Computed values

[DFT (LDA)] K2NaCrH6 (Fm-3m), neutral Cr interstitial, 30-atom cell, from the pure elements (remark: doubtful: it includes the strain energy of another functional's geometry): formation energy E_f = 3.80 eV
[DFT-HSE06] CsNa₂Ag₃P₂ (C2/m): V/N = 25.2 Å³/atom
[DFT-PBEsol] InGaS3 (P61), neutral S vacancy (site 1 of 3), 30-atom cell, from the pure elements: formation energy E_f = 2.17 eV
[DFT-PBEsol] YB4 (P4/mbm), La substituting for Y, 1 in 8: substitution energy = 0.28 eV
[MS1] AgTaCl₆ (R3̄), neutral interstitial Cl, 32-atom supercell: total magnetic moment per cell = 1 μB, maximum local spin moment = 0.168 μB
[HSE03] Cr₂TeO₆ (P4₂/mnm), (001) surface plane, thickness t = 4.6 Å: ionisation energy = 5.63 eV
[DFT-HSE06] AgAuTe (C2/m), S substituting for Te, 12.5% S-doped: average DOS within approximately ±0.4 eV of the Fermi level = 0.137 states/eV per atom
[DFT-PBEsol] In₆Al₂P₅As₃ (P1): computed largest gap near EF = 0.635 eV, computed energy gap between occupied and unoccupied states = 0.635 eV
[DFT-r2SCAN] Cu₂SiSe₃ (Imm2), Cl substituting for Se (next to 3 Cu and 1 Si), 1 of 15 replaced: unit-cell edge length a = 3.978 Å, cell parameter along the b axis = 11.57 Å, c-axis lattice parameter = 5.513 Å, doped-site bond distance d_avg, averaged over the 4 nearest neighbours = 2.821 Å, atomic volume change ΔΩ/Ω0 = 2.075 %
[r2SCAN+D3(BJ)] HfZr₂SnSe₈ (P3̄m1): unit-cell edge length a = 3.787 Å, c-axis lattice parameter = 24.78 Å
[SG4] Y3C2 (P-3m1), (11-20) surface, 5.4 Å film: computed E_gap = 0.00 eV
[DFT-r2SCAN] Y3Ag2Si4 (C2/m), Sb substituting for Si (next to 2 Ag and 1 Si), 1 in 12: unit-cell edge length a = 10.80 Å, cell parameter along the b axis = 4.274 Å, c-axis lattice parameter = 8.265 Å, doped-site bond distance d_avg, averaged over the 3 nearest neighbours = 2.609 Å, atomic volume change ΔΩ/Ω0 = 1.920 %
[DFT-HSE06] YWN₃ (Pmc2₁), (010) surface plane, thickness t = 5.9 Å: ionisation energy = 5.93 eV
[DFT-r2SCAN] Zr2BTe (P63/mmc): average DOS within approximately ±0.2 eV of the Fermi level = 0.482 states/eV per atom, shear modulus (VRH average) = 86.65 GPa, VRH Young's modulus = 210.3 GPa, elastic stiffness constant C11 = 214.8 GPa, elastic stiffness constant C12 = 65.69 GPa, elastic stiffness constant C13 = 75.36 GPa
[DFT (LDA)] Sc3Hf (Pmmn) (remark: doubtful: it includes the strain energy of another functional's geometry): formation enthalpy = 0.06 eV atom⁻¹
[DFT-r2SCAN] Mn₂Ga₂Sn, slab model of the (0001) surface, approximately 15 Å thick, indexed in the ordered unit cell, with Pb on the outermost Ga sites: average DOS within approximately ±0.2 eV of the Fermi level = 0.694 states/eV per atom, spin polarisation in the vicinity of the Fermi level = -55.78 %, maximum local spin moment = 3.281 μB
[TM] NaYTl2Cl6 (R-3): computed minimum direct energy gap = 4.266 eV
[r2SCAN+D3(BJ)] SrRu₂O₆ (P3̄1m), In substituting for Ru, 16.7% In-doped (remark: doubtful: the moment doesn't fit the electron count, so bands are partly filled on this k-mesh): total magnetic moment per cell = 1.119 μB, maximum local spin moment = 1.463 μB
[PET-OMAD-S (machine-learned potential)] Ti₂Ni₂Sn (P4₂/mnm), neutral vacancy on the Ti sublattice (7-fold site), 40-atom supercell, referenced to the pure elements: formation energy E_f = 2.98 eV
[SevenNet-0 (machine-learned potential)] Mn3B4 (C2/m): V/N = 8.0 Å³/atom [experiment: Mn3B4 (Immm): volume 8.24 Å³/atom (diffraction)]
[DFT (LDA)] Ba₂Sr₂Bi₂S (I4/mmm): formation enthalpy = -1.35 eV atom⁻¹
[MS0] Fe₃Pt₂Pd₂Ni₃ (P4mm): average DOS within approximately ±0.4 eV of the Fermi level = 0.693 states/eV per atom, spin polarisation in the vicinity of the Fermi level = -45.70 %, maximum local spin moment = 3.150 μB
[MACE-MPA-0 (machine-learned potential)] MgZn3O4 (C2/m), (100) surface, 11.0 Å film: surface energy σ = 0.58 J/m2
[WC] Pd5Sn (Cmme), (110) surface, 9.1 Å film: work function φ = 5.01 eV
[r2SCAN+SOC] Zr3Ir2RhAl3 (P-62m) (remark: doubtful: it includes the strain energy of another functional's geometry): formation enthalpy = -0.99 eV atom⁻¹
[DFT-PBEsol] MgVGaO₄ (Imma), Ni substituting for vanadium, 1 of 4 replaced: average DOS within approximately ±0.4 eV of the Fermi level = 0.328 states/eV per atom, spin polarisation in the vicinity of the Fermi level = 87.28 %, total magnetic moment per cell = 6.995 μB, maximum local spin moment = 1.524 μB
[MACE-MPA-0 (machine-learned potential)] NbW₃Mo (Fmm2), (010) surface plane, thickness t = 6.7 Å: surface energy σ = 2.96 J/m2
[DFT-PBEsol] Cd₃ZnS₃Se (Cm), (010) surface plane, thickness t = 6.1 Å: electron affinity = 3.97 eV
[PBEsol+DMFT] CoPt₃ (Pm3̄m): long-time d-shell moment in the paramagnet (maximum over sites) = 1.762 μB, highest instantaneous on-site magnetic moment of the d electrons = 1.987 μB
[DFT-HSE06] C (Fd-3m), Ga substituting for C, 1 in 54: computed largest gap near EF = 3.987 eV, computed energy gap between occupied and unoccupied states = 0.000 eV [experiment: undoped C (diamond, Fd-3m): band gap 5.33 eV]
[DFT-HSE06] VIr₂Al₈ (Immm): average DOS within approximately ±0.4 eV of the Fermi level = 0.136 states/eV per atom
[DFT-HSE06] Na5HCl4 (I4/mmm): V/N = 21.4 Å³/atom